Computed values

* TlF (Pbcm): M05-2X theoretical Eg (direct) 6.335 eV
* cinnabar-type mercury selenide, under 2 GPa pressure: GW (G0W0 from PBE) theoretical Eg (direct) 1.177 eV; vs observed: HgSe (F-43m) at ambient pressure: band gap = 0.0 eV (zero-gap material)
* orthorhombic ordered MgS0.6Te0.4 (Immm): HISS theoretical Eg (direct) 1.354 eV
* Ba5Sb2OS (P4/mmm): r2SCAN theoretical Eg (direct) 0.912 eV
* monoclinic Bi3SbSe2Te4 (Pm), ε_biax = -1% in the (010) plane: r²SCAN50 theoretical Eg (direct) 2.081 eV
* orthorhombic CaO4SnZn2 (Imm2): rev-vdW-DF2 theoretical Eg (direct) 1.274 eV
* rhombohedral chromium hexafluoride (R-3), under 2 GPa pressure: HSE06 theoretical Eg (direct) 3.167 eV
* rhombohedral cesium hexachloroniobate(V) (R-3m): HSE06 theoretical Eg (direct) 3.429 eV
* tetragonal ordered Cs0.5Li1.5S (P-4m2): DD-r²SCANH theoretical Eg (direct) 4.249 eV
* orthorhombic Al6AsSb5 (Pmm2): HSE06 theoretical Eg (direct) 1.527 eV
* orthorhombic nitrogen (Cmcm): r²SCAN+D3(BJ) theoretical Eg (direct) 7.577 eV; vs observed: N2 (Pa-3): optical gap = 8.5 eV (film, 6 K, VUV absorption)
* α-sodium monouranate, sheared by +3% between the [100] and [010] axes: HSE06 theoretical Eg (direct) 3.887 eV
* tetragonal CGeO4 (I-4): HSE06 theoretical Eg (direct) 7.517 eV, Hill-averaged shear modulus GH 43.81 GPa, isotropic Young's modulus in the Voigt–Reuss–Hill (VRH) scheme 107.6 GPa, elastic constant C11 132.3 GPa, elastic constant C12 -1.35 GPa, elastic constant C13 56.96 GPa
* V2MoO8 (Cmm2), +2% biaxial strain in the (010) plane: evGW0@PBEsol theoretical Eg (direct) 2.966 eV
* orthorhombic Ca2O6SnZr (Pmm2), in the Pb2ZrSnO6 lattice: evGW@r²SCAN theoretical Eg (direct) 5.484 eV
* orthorhombic H11Na2O8P (Pmn21), ε_[100] = +3%, uniaxial: HSE06+D3(BJ) theoretical Eg (direct) 7.160 eV
* trigonal strontium metavanadate (P-31m): HSE06 theoretical Eg (direct) 3.093 eV
* YbOCl (R-3m): HSE06+D3 (remark: 4f levels left out) theoretical Eg (direct) 6.491 eV, reciprocal of the direction-averaged inverse hole effective mass 2.119 m_0
* monoclinic As6B4GaIn (Cm), under uniaxial strain of -3% in the [001] direction, other dimensions fixed: PBE0 theoretical Eg (direct) 1.671 eV
* LaMoN3 (P21/m), +1% biaxial strain in the (001) plane: WC theoretical Eg (direct) 1.311 eV
* tetragonal O5Tl4W (I4): HSE06 theoretical Eg (direct) 3.127 eV, reciprocal of the direction-averaged inverse hole effective mass 0.725 m_0
* monoclinic Cl4Ge2H2 (P21/c), in the Si2H2Cl4 lattice: HSE06+D3(BJ) theoretical Eg (direct) 5.420 eV
* IrCuS4 (P2/m): HSE06 theoretical Eg (direct) 1.213 eV
* trigonal Cd3MgSeTe3 (P3m1): HSE06 theoretical Eg (direct) 1.411 eV, reciprocal of the direction-averaged inverse hole effective mass 0.325 m_0